Compound, Space group, Case, lab value, Functional, Remark, Result
orthorhombic CaF2, -, "substitutional O impurity at the F site (O_F), 4c (0.48, 0.25, 0.84)", -, r2SCAN with HSE06 band edges, -, transition level ε(+2/+1) measured from the VBM 1.03 eV; transition level ε(+2/+1) measured down from the CBM 8.99 eV; transition level ε(+1/0) measured from the VBM 1.71 eV; transition level ε(+1/0) measured down from the CBM 8.31 eV; transition level ε(0/−1) measured from the VBM 4.25 eV; transition level ε(0/−1) measured down from the CBM 5.77 eV
HfSi2O6, C2/c, "(100) surface, ending in 2 O over Si and O, from the bulk band edges", -, HSE, -, valence band maximum below the vacuum level 9.65 eV
CsCl-type RuSi, -, dilute Al dopant, -, r²SCAN, it replaces Si; with a chemical potential of -1.3 eV for the replaced atom, enthalpy of solution from the pure element -2.19 eV
TaMo2O6, P42nm, -, -, r2SCAN+U, -, energy above hull (E_hull) 16 meV per atom; crystallographic density D_x 7.30 g cm⁻³; ΔE_f with SOC -2.483 eV/atom
tetragonal GaPt2Zr2Sb, I-42d, Zr-site vacancy (V_Zr), -, HSE, -, transition level ε(−1/−2) measured from the VBM 0.62 eV; transition level ε(−1/−2) measured down from the CBM 0.78 eV; transition level ε(−2/−3) measured from the VBM 0.74 eV; transition level ε(−2/−3) measured down from the CBM 0.66 eV; transition level ε(−3/−4) measured from the VBM 0.87 eV; transition level ε(−3/−4) measured down from the CBM 0.53 eV
triclinic C17H17ClN2O3, P-1, "H-site vacancy (V_H), Wyck. 2i, x/a = 0.14, y/b = 0.57, z/c = 0.31", -, HSE, -, transition level ε(+1/0) measured from the VBM 0.46 eV; transition level ε(+1/0) measured down from the CBM 3.02 eV
diamond-cubic Ge, Fd-3m, B on Ge's site next to interstitial H, -, HSE, at or just beyond a band edge in HSE06, transition level ε(0/−2) measured from the VBM 0.75 eV; transition level ε(0/−2) measured down from the CBM -0.01 eV
rhombohedral TiP2Se6, R3, -, -, HSE, -, calculated bandgap in the monolayer limit 2.13 eV
wurtzite AlN, -, complex formed by interstitial N and interstitial H (N_i–H_i), -, r²SCAN, -, "complex binding energy (H_i[+1] + N_i[+1] -> (H_i–N_i)[+2], energy released on pairing) -0.26 eV; complex binding energy (H_i[+1] + N_i[0] -> (H_i–N_i)[+1], energy released on pairing) 1.54 eV; complex binding energy (H_i[+1] + N_i[−1] -> (H_i–N_i)[0], energy released on pairing) 2.30 eV; complex binding energy (H_i[−1] + N_i[−1] -> (H_i–N_i)[−2], energy released on pairing) 0.00 eV"
(Sc0.25In0.75)2Si2O7, C2/m, configurationally random alloy, -, r²SCAN, -, heat of formation -2.74 eV/atom
monoclinic GeTaF7, P21, -, -, HSE, -, calculated bandgap in the monolayer limit 6.10 eV
rhombohedral In4Ba3O9 (01-12), R32, terminated by half a layer of BaO over O, -, r²SCAN, -, surface energy σ 0.81 J/m2
Y3IrO6, R-3, "interstitial Y, in the growth that favours it most", -, r2SCAN with HSE06 band edges, -, formation energy in the +3 charge state with the Fermi level at the valence band maximum 3.39 eV; formation energy in the +2 charge state with the Fermi level at the valence band maximum 3.56 eV; formation energy in the +1 charge state with the Fermi level at the valence band maximum 4.21 eV; formation energy in the 0 charge state with the Fermi level at the valence band maximum 5.09 eV; formation energy in the -1 charge state with the Fermi level at the valence band maximum 6.59 eV
monoclinic HgNd2O4 (100), C2/m, "terminated by O over O and NdHg, from the bulk band edges", -, r²SCAN, 4f levels left out, valence band maximum below the vacuum level 6.24 eV
orthorhombic NbCu2KSe4, Ama2, "Se-site vacancy (V_Se), Wyckoff position 4b at (0.25, 0.29, 0.49)", -, r2SCAN+rVV10 with HSE06 band edges, further charges may be stable, no. of unpaired electrons for defect charge +1 1; no. of unpaired electrons for defect charge 0 0.00; no. of unpaired electrons for defect charge -1 1
tetragonal AgHf (100), P4/nmm, terminated by AgHf over AgHf, -, r²SCAN, -, mean tensile surface stress (τ_11 + τ_22)/2 2.1 N/m
beta-Si3N4, P63/m, complex formed by a substitutional C impurity at the Si site and a substitutional C impurity at the Si site (C_Si–C_Si), -, HSE, C_Si–C_Si(-4) may not be converged, total magnetisation (charge state -4) 0 μ_B
orthorhombic Fe15Ge (111), Cmmm, "terminated by Fe7Ge over 8 Fe and, on the other side, terminated by 8 Fe over Fe7Ge", -, r²SCAN, -, averaged surface energy E_surf 2.40 J/m2; directionally averaged mean tensile surface stress f 1.8 N/m
CaMg3(CO3)4, R32, "(11-23) surface, ending in O over 2 O and C, from the bulk band edges", -, r²SCAN, -, valence band maximum below the vacuum level 6.85 eV
trigonal BiBaSbO6, P-31c, substitutional K impurity at the Ba site (K_Ba), -, DD-RSH-CAM, -, transition level ε(+1/0) measured from the VBM 1.79 eV; transition level ε(+1/0) measured down from the CBM 3.15 eV; transition level ε(0/−1) measured from the VBM 2.15 eV; transition level ε(0/−1) measured down from the CBM 2.79 eV
orthorhombic In11Ni6Pr5 (010), Cmmm, "terminated by Ni over 2 Ni and, on the other side, terminated by PrIn5 over Ni", -, r²SCAN, -, averaged surface energy E_surf 1.15 J/m2; directionally averaged mean tensile surface stress f 1.5 N/m
orthorhombic LaI2Br, Cmcm, -, -, r2SCAN+rVV10, -, energy above hull (E_hull) 8 meV per atom; atomization energy per atom 4.10 eV/atom; crystallographic density D_x 5.30 g cm⁻³; ΔE_f with SOC -1.928 eV/atom
Li2Y5In9, P4/nmm, -, "volume 24.20 Å³/atom (293 K, diffraction)", r²SCAN, -, volume 24.5 A^3/atom
zinc-blende GaP, -, substitutional Si impurity at the Ga site (Si_Ga), -, r2SCAN with HSE06 band edges, -, no. of unpaired electrons for defect charge +1 0.00; no. of unpaired electrons for defect charge 0 1